{"formula": "GdGa₃O₆", "sg": "Cm, No. 8", "xc": "PBE", "average volume per atom [Å³/atom]": 13}
{"formula": "GaN (gallium mononitride)", "case": "uniaxial [11̄00] strain of -1.2%", "observed": "unstrained GaN (P63mc): volume = 11.52 Å³/atom (diffraction)", "xc": "PET-OMAD-S (machine-learned potential)", "average volume per atom [Å³/atom]": 11}
{"formula": "WS₃ (tungsten(VI) sulfide)", "sg": "Pm3̄m, No. 221", "xc": "GFN1-xTB (tight binding)", "average volume per atom [Å³/atom]": 25}
{"formula": "EuPd₂PAs", "sg": "P4mm, No. 99", "xc": "SevenNet-l3i5 (machine-learned potential)", "average volume per atom [Å³/atom]": 19}
{"formula": "ScCu₂GaO₄", "sg": "P3̄m1, No. 164", "xc": "LDA+U", "average volume per atom [Å³/atom]": 11}
{"formula": "NaCl-type lanthanum monoarsenide", "case": "biaxial ε_∥ = -0.5%, (110) plane", "observed": "unstrained LaAs (Fm-3m): volume = 29.09 Å³/atom (diffraction)", "xc": "PET-MAD-S 1.6 (machine-learned potential)", "average volume per atom [Å³/atom]": 29}
{"formula": "Pb₂ZrTiO₆ (lead zirconate titanate 50/50)", "sg": "Pmm2, No. 25", "case": "uniaxial [001] strain of -2%", "xc": "PBE", "average volume per atom [Å³/atom]": 14}
{"formula": "L12 yttrium trialuminide", "xc": "PBE", "average volume per atom [Å³/atom]": 19}
{"formula": "Nb₃W₃PtAl", "sg": "R3, No. 146", "xc": "revPBE", "average volume per atom [Å³/atom]": 17}
{"formula": "ordered Ge₀.₅Si₀.₅C", "sg": "P6̄m2, No. 187", "case": "P = 2 GPa", "xc": "PBE+D2", "average volume per atom [Å³/atom]": 14}
{"formula": "WP₂ (tungsten diphosphide)", "sg": "C2/m, No. 12", "case": "uniaxial [001] strain of -2.4%", "observed": "unstrained WP2 (C2/m): volume = 14.60 Å³/atom (diffraction)", "xc": "PET-MAD-S 1.6 (machine-learned potential)", "average volume per atom [Å³/atom]": 15}
{"formula": "Nb3WO8", "sg": "P2/m", "case": "+2% biaxial strain in the (001) plane", "xc": "PET-MAD-S 1.6 (machine-learned potential)", "average volume per atom [Å³/atom]": 12}
{"formula": "TaSi₂ (tantalum disilicide)", "sg": "I4/mmm, No. 139", "observed": "TaSi2 (P6422): volume = 14.47 Å³/atom (diffraction)", "xc": "PET-MAD-S 1.6 (machine-learned potential)", "average volume per atom [Å³/atom]": 14}
{"formula": "InCu₃O₂", "sg": "R3̄m, No. 166", "case": "P = 10 GPa", "xc": "PET-OMAD-S (machine-learned potential)", "average volume per atom [Å³/atom]": 13}
{"formula": "AuNiO₂", "sg": "P4̄m2, No. 115", "case": "uniaxial [110] strain of +2.4%", "xc": "PET-OMat-S (machine-learned potential)", "average volume per atom [Å³/atom]": 13}
{"formula": "ordered Hf₀.₅Zr₀.₅", "sg": "P6̄m2, No. 187", "case": "P = 6 GPa", "xc": "PBE", "average volume per atom [Å³/atom]": 22}
{"formula": "GaP (gallium monophosphide)", "sg": "R3̄m, No. 166", "observed": "GaP (F-43m): volume = 20.24 Å³/atom (diffraction)", "xc": "PBE", "average volume per atom [Å³/atom]": 21}
{"formula": "Ag₈SnSe₆", "sg": "Pmn2₁, No. 31", "case": "biaxial ε_∥ = +3%, (001) plane", "observed": "unstrained Ag8SnSe6 (Pmn21): volume = 22.80 Å³/atom (diffraction)", "xc": "r2SCAN", "average volume per atom [Å³/atom]": 24}
{"formula": "rock-salt hafnium(IV) carbide", "sg": "Fm3̄m, No. 225", "xc": "rev-vdW-DF2", "average volume per atom [Å³/atom]": 12}
{"formula": "NbW₂MoSi₈", "sg": "Cmmm, No. 65", "xc": "r2SCAN", "average volume per atom [Å³/atom]": 14}
{"formula": "NaCl-type stannous sulfide", "observed": "volume = 24.39 Å³/atom (diffraction)", "xc": "LAK", "average volume per atom [Å³/atom]": 27}
{"formula": "ZrCo₃B₂", "sg": "P6/mmm, No. 191", "observed": "volume = 10.39 Å³/atom (diffraction)", "xc": "r2SCAN", "average volume per atom [Å³/atom]": 10}
{"formula": "NbCo₂Ru", "sg": "P4/mmm, No. 123", "xc": "WC", "average volume per atom [Å³/atom]": 13}
{"formula": "KLiTe2", "sg": "P63/mmc", "case": "at 0.5 GPa", "xc": "PBE", "average volume per atom [Å³/atom]": 35}